Calculated properties

The (11-20) surface of hexagonal-diamond Ge in P63/mmc (10.0 Å film, hydrogen-capped) was studied in HSEsol, where its E_vac − E_VBM equals 4.91 eV. Hf2TiSe4Te2 in P3m1 was studied in r²SCAN+D3(BJ), where its a-axis length equals 3.752 Å and its c lattice constant equals 19.11 Å. Within DFT-PBEsol, Li2NbBiO6 in R-3 is found to have an a-axis length of 5.209 Å, a c lattice constant of 14.30 Å, a crystallographic density Dx of 6.104 g/cm3, a mean nearest-neighbor separation of 1.970 Å and a separation of the closest pair of atoms of 1.952 Å. ordered W0.5Mo0.5GeSi in Amm2 was studied in DFT-PBEsol, where its DOS within ~0.4 eV of EF equals 0.201 states/eV per atom. The (11-20) surface of CaAgAs in P63/mmc (8.8 Å film) was studied in DFT (r2SCAN), where its conduction band minimum below the vacuum level equals 3.54 eV. L10 FePd in P4/mmm was studied in MEAM (force field), where its cell volume per atom equals 13.6 Å3/atom. Experimentally, CaF2 (phase not stated) has a surface energy of 0.45 J/m² (78 K). The (010) face of cotunnite-type CaF2 (film thickness 3.6 Å) was studied in SevenNet-l3i5 (machine-learned potential), where its surface energy equals 0.26 J m⁻². Ga3P2N in Cc was studied in PBEsol+D3, where its cell volume per atom equals 16.7 Å3/atom. Experimentally, V4GaS8 (rhombohedral lacunar spinel, R3m) has an ordered moment of 0.22 μB (for V, 1.5 K, powder neutron diffraction). V4GaS8 in F-43m was studied in DFT (r2SCAN), where its DOS within ~0.4 eV of EF equals 0.201 states/eV per atom, its electron spin polarization in an energy window around EF equals -64.13 % and its maximum local spin moment equals 1.295 μ_B. Measurements on the (001) surface of Al (Fm-3m) find a work function of 4.41 eV (fcc, (001) face). The (001) face of Al (film thickness 12.1 Å) was studied in DFT (LDA), where its work function φ equals 4.32 eV. The (11-20) face of Mg2PCl in P-6m2 (film thickness 13.4 Å) was studied in DFT (r2SCAN), where its E_vac − E_VBM equals 5.08 eV. A two-dimensional crystal of MgBrI in P3m1 (3-layer) was studied in DFT (LDA), where its calculated E_gap equals 3.14 eV. The (10-10) face of TaAl in R-3m (film thickness 4.2 Å) was studied in DFT-PBE, where its work function φ equals 4.04 eV. A sheet of HfTe2 in P-3m1 (5 layers) was studied in DFT (LDA), where its DOS within ~0.2 eV of EF equals 0.299 states/eV per atom. A neutral boron monovacancy in BNbO4 in I4_1/amd (periodic cell with 36 atoms) was studied in hybrid DFT (HSE06), where its calculated largest Eg near the Fermi energy equals 2.381 eV, its calculated ε(lowest unoccupied) − ε(highest occupied) equals 0.000 eV, its total magnetic moment per cell equals 2.999 μ_B and its maximum local spin moment equals 0.574 μ_B. Ti5Ni3Si8 in Pm was studied in WC, where its DOS within ~0.4 eV of EF equals 0.495 states/eV per atom. Cl substituting for O (3-fold site) in Ba2LaNbO6 in C2/m (1 in 18) was studied in DFT-PBE, where its a-axis length equals 10.78 Å, its unit-cell parameter b equals 6.103 Å, its c lattice constant equals 6.222 Å, its average nearest-neighbor distance at the doped site equals 2.565 Å and its volume change per atom equals 3.650 %. The (100) face of SnBi in I-4m2 (film thickness 15.5 Å) was studied in DFT-PBE, where its surface energy equals 0.25 J m⁻². A (100) film of SiO2 (about 8 Å thick, with Se for the outermost O) was studied in DFT-PBE, where its mean nearest-neighbor separation equals 1.881 Å, its thickness between the outermost atoms equals 9.767 Å and its distance from a substituted site to the nearest host atom in the film equals 2.387 Å. Substitutional silicon on the gallium site (next to 3 As and 1 P) in ordered Ga0.5Al0.5P0.5As0.5 in P3m1 (1 of 8 replaced) was studied in DFT-PBEsol (remark: doubtful), where its total magnetic moment per cell equals 0.175 μ_B and its maximum local spin moment equals 0.012 μ_B. The (100) face of Rb2S3 in Cmc2_1 (film thickness 3.8 Å) was studied in PBE+D3(BJ), where its conduction band minimum below the vacuum level equals 2.39 eV. The (100) face of CoNiSi4 in C2/m (film thickness 6.2 Å) was studied in optB88-vdW, where its work function φ equals 5.04 eV. Within DFT-PBEsol, RhCo3Ni in Imm2 is found to have a formation energy of 0.05 eV per atom. Within LAK, a neutral germanium-on-tellurium antisite in rhombohedral GeTe (biaxially strained by +1% in the (0001) plane, supercell of 32 atoms, tellurium-rich) (remark: doubtful: it includes the strain energy of another functional's geometry) is found to have an E_f of 0.90 eV.